PBEsol gives cubic Au₃Zn [Pm-3m] a volume of 16.2 Å³/atom. Experimentally, Au3Zn (Cmce) has a volume of 16.26 Å³/atom (diffraction).